Simulation summary

* modified pyrochlore RbNiCrF6 (Imma, orthorhombic): PBE site magnetic moment (max.) 2.33 Bohr magnetons, μ_0M_s 0.08 T, energetic preference for ferromagnetism over the lowest-lying alternative ordering -23 meV per magnetic atom
* Gd2PI2 (P-3m1): r2SCAN+rVV10 site magnetic moment (max.) 7.04 Bohr magnetons, μ_0M_s 0.00 T, unsigned degree of spin polarisation at E_F 0.0 %, energetic preference for ferromagnetism over the lowest-lying alternative ordering -4 meV per magnetic atom
* NiRuF6 (R-3): r2SCAN+rVV10 site magnetic moment (max.) 1.68 Bohr magnetons, μ_0M_s 0.00 T, energetic preference for ferromagnetism over the lowest-lying alternative ordering -20 meV per magnetic atom
* Co2O3 (C2/m): r2SCAN+U site magnetic moment (max.) 2.68 Bohr magnetons, μ_0M_s 0.00 T, energetic preference for ferromagnetism over the lowest-lying alternative ordering -82 meV per magnetic atom
* MnInO3 (P6_3cm, hexagonal): r2SCAN+U (remark: the magnetic order is undecided) site magnetic moment (max.) 3.27 Bohr magnetons, μ_0M_s 0.27 T, energetic preference for ferromagnetism over the lowest-lying alternative ordering -39 meV per magnetic atom [measured: ordered moment 3.25 μB (for Mn, at 1.5 K, by neutron diffraction, on a powder)]
* La2NiVO6 (P6_3/mmc, hexagonal): r2SCAN+rVV10 site magnetic moment (max.) 1.55 Bohr magnetons, μ_0M_s 0.28 T, energetic preference for ferromagnetism over the lowest-lying alternative ordering 1.5 meV per magnetic atom
* EuTe (F-43m): r2SCAN+D3 site magnetic moment (max.) 6.92 Bohr magnetons, μ_0M_s 0.84 T, energetic preference for ferromagnetism over the lowest-lying alternative ordering 3 meV per magnetic atom [measured: EuTe (NaCl type, Fm-3m): ordered moment 6.94 μB (for Eu, extrapolated to 0 K)]
* Cd2MnUO6 (R3): r2SCAN+U (remark: the magnetic order is undecided) site magnetic moment (max.) 4.16 Bohr magnetons, μ_0M_s 0.43 T, energetic preference for ferromagnetism over the lowest-lying alternative ordering 0.0 meV per magnetic atom
* Na2NiFeO4 (P-1): r2SCAN (remark: the magnetic order is undecided) site magnetic moment (max.) 3.87 Bohr magnetons, μ_0M_s 0.14 T, energetic preference for ferromagnetism over the lowest-lying alternative ordering -57 meV per magnetic atom
* TlNi2S2 (I4/mmm, tetragonal): r2SCAN site magnetic moment (max.) 0.53 Bohr magnetons, μ_0M_s 0.00 T, unsigned degree of spin polarisation at E_F 0.0 %, energetic preference for ferromagnetism over the lowest-lying alternative ordering -8 meV per magnetic atom
* MnO (P4_2/mnm, tetragonal): r2SCAN+U+rVV10 site magnetic moment (max.) 3.97 Bohr magnetons, μ_0M_s 0.00 T, energetic preference for ferromagnetism over the lowest-lying alternative ordering -132 meV per magnetic atom [measured: MnO (Fm-3m): ordered moment 4.58 μB (for Mn)]
* zircon-type PaGeO4: r2SCAN site magnetic moment (max.) 0.82 Bohr magnetons, μ_0M_s 0.00 T, energetic preference for ferromagnetism over the lowest-lying alternative ordering -3 meV per magnetic atom
* MnRuOs (Amm2): PBE site magnetic moment (max.) 1.19 Bohr magnetons, μ_0M_s 0.00 T, unsigned degree of spin polarisation at E_F 0.0 %, energetic preference for ferromagnetism over the lowest-lying alternative ordering -7 meV per magnetic atom
* GdWB2 (Pmmn): r2SCAN site magnetic moment (max.) 7.04 Bohr magnetons, μ_0M_s 0.00 T, unsigned degree of spin polarisation at E_F 0.0 %, energetic preference for ferromagnetism over the lowest-lying alternative ordering -3 meV per magnetic atom
* Fe2AsF3 (P-1): r2SCAN+U site magnetic moment (max.) 3.34 Bohr magnetons, μ_0M_s 0.00 T, energetic preference for ferromagnetism over the lowest-lying alternative ordering -32.7 meV per magnetic atom
* Na2Mn(SO4)F2 (C2/m, monoclinic): r2SCAN site magnetic moment (max.) 4.12 Bohr magnetons, μ_0M_s 0.00 T, energetic preference for ferromagnetism over the lowest-lying alternative ordering -8 meV per magnetic atom
* ReCoP (Pnma, orthorhombic): r2SCAN site magnetic moment (max.) 0.82 Bohr magnetons, μ_0M_s 0.32 T, unsigned degree of spin polarisation at E_F 9 %, energetic preference for ferromagnetism over the lowest-lying alternative ordering 16 meV per magnetic atom
* Gd2OsGe (Amm2): r2SCAN site magnetic moment (max.) 7.12 Bohr magnetons, μ_0M_s 0.02 T, unsigned degree of spin polarisation at E_F 4 %, energetic preference for ferromagnetism over the lowest-lying alternative ordering -6 meV per magnetic atom
* orthorhombic YNiO3: r2SCAN site magnetic moment (max.) 1.32 Bohr magnetons, energetic preference for ferromagnetism over the lowest-lying alternative ordering 10 meV per magnetic atom [measured: YNiO3 (monoclinic distorted perovskite, insulating state, P21/c): ordered moment 0.7 μB (powder, for Ni)]
* Ba3Gd2Th5As10 (R-3m, rhombohedral): r2SCAN+rVV10 (remark: the magnetic order is undecided) site magnetic moment (max.) 7.06 Bohr magnetons, μ_0M_s 0.00 T, unsigned degree of spin polarisation at E_F 0.0 %, energetic preference for ferromagnetism over the lowest-lying alternative ordering -1 meV per magnetic atom
* Cs3CuBr2F3 (P-1, triclinic): r2SCAN (remark: the magnetic order is undecided) site magnetic moment (max.) 0.75 Bohr magnetons, μ_0M_s 0.04 T, energetic preference for ferromagnetism over the lowest-lying alternative ordering 0.0 meV per magnetic atom
* Zn2Ni3SbO8 (R-3m, rhombohedral): r2SCAN site magnetic moment (max.) 1.41 Bohr magnetons, μ_0M_s 0.00 T, unsigned degree of spin polarisation at E_F 0.0 %, energetic preference for ferromagnetism over the lowest-lying alternative ordering -8 meV per magnetic atom
* Li2YRh3O8 (R-3m, rhombohedral): r2SCAN (remark: the magnetic order is undecided) site magnetic moment (max.) 0.21 Bohr magnetons, μ_0M_s 0.00 T, unsigned degree of spin polarisation at E_F 2 %, energetic preference for ferromagnetism over the lowest-lying alternative ordering 1 meV per magnetic atom
* ScVBO4 (Pnma, orthorhombic): r2SCAN site magnetic moment (max.) 2.08 Bohr magnetons, μ_0M_s 0.00 T, energetic preference for ferromagnetism over the lowest-lying alternative ordering -168 meV per magnetic atom
* ZnMn4S5 (R3m, rhombohedral): r2SCAN+rVV10 site magnetic moment (max.) 4.10 Bohr magnetons, μ_0M_s 0.00 T, energetic preference for ferromagnetism over the lowest-lying alternative ordering -188 meV per magnetic atom
* LiAl3Cr2O8 (Imm2): r2SCAN+U site magnetic moment (max.) 2.37 Bohr magnetons, μ_0M_s 0.00 T, energetic preference for ferromagnetism over the lowest-lying alternative ordering -33 meV per magnetic atom
* CsVMoCl6 (P3m1, trigonal): r2SCAN+U+rVV10 site magnetic moment (max.) 2.51 Bohr magnetons, μ_0M_s 0.25 T
* NbFe3B2 (P6/mmm, hexagonal): PBE site magnetic moment (max.) 0.92 Bohr magnetons, μ_0M_s 0.52 T
* CuFeF4 (C2/m, monoclinic): r2SCAN+U site magnetic moment (max.) 3.49 Bohr magnetons, μ_0M_s 0.00 T, energetic preference for ferromagnetism over the lowest-lying alternative ordering -17.7 meV per magnetic atom
* KCuF4 (Cmc2_1, orthorhombic): r2SCAN+rVV10 site magnetic moment (max.) 1.11 Bohr magnetons, μ_0M_s 0.00 T, energetic preference for ferromagnetism over the lowest-lying alternative ordering -185 meV per magnetic atom
* MnNbCl6 (C2/c, monoclinic): r2SCAN+U+rVV10 (remark: the magnetic order is undecided) site magnetic moment (max.) 4.44 Bohr magnetons, μ_0M_s 0.23 T, energetic preference for ferromagnetism over the lowest-lying alternative ordering -3 meV per magnetic atom
* epsilon-Fe2O3: r2SCAN+U+rVV10 site magnetic moment (max.) 3.89 Bohr magnetons, μ_0M_s 0.00 T, energetic preference for ferromagnetism over the lowest-lying alternative ordering -240 meV per magnetic atom [measured: Fe2O3 (Pna21): ordered moment 3.9 μB (nanostructure, for Fe, neutron powder diffraction at 200 K), saturation moment per atom 0.09378 μB (nanostructure, 5 K, SQUID magnetometry)]